First-principles data

* Hf₃SnSe₈ (P2/m), nanosheet, 2L: r2SCAN+rVV10 calculated smallest direct gap 0.574 eV
* LiYS₂ (101) (I4₁/amd), 9.7 Å thick film: HISS calculated smallest direct gap 4.004 eV
* barium trisulfide (BaS₃) (Aea2), (100) surface plane, 10.3 Å thick film: r2SCAN+D4 calculated smallest direct gap 1.425 eV; vs measured: BaS3 (P-421m): optical gap = 2.6 eV (give or take 0.1, at room temperature, from a Tauc plot of transmittance, on a polycrystalline film)
* Na₅HCl₄ (R3̄m): HSE06 hybrid DFT calculated smallest direct gap 5.405 eV
* CdHg₂S₃ (010) (Imm2), 12.4 Å thick film: HSE06 hybrid DFT calculated smallest direct gap 1.575 eV
* AgHg₂InS₄ (010) (Cm), 6.2 Å thick film: HSEsol calculated smallest direct gap 2.296 eV
* Ba₂ThS₆ (P4₂/nmc): HISS calculated smallest direct gap 2.889 eV; vs measured: band gap = 2.46 eV (optical measurement)
* Pb₂Sn₄S₃Se₃ (101̄0) (P3̄m1), 7.2 Å thick film: HSE12 calculated smallest direct gap 1.100 eV
* SrIn2SnO6 (R-3), (11-20) surface, 5.5 Å film: HSE06 hybrid DFT calculated smallest direct gap 3.346 eV
* CdHg₄SeTe₄ (010) (Imm2), 4.6 Å thick film: HSE06 hybrid DFT calculated smallest direct gap 1.726 eV
* In₃GaPSb₃ (112̄0) (R3m), 4.4 Å thick film: HISS calculated smallest direct gap 2.206 eV
* 2H-tungsten telluride (P6₃/mmc): PBE0@PBE calculated smallest direct gap 2.091 eV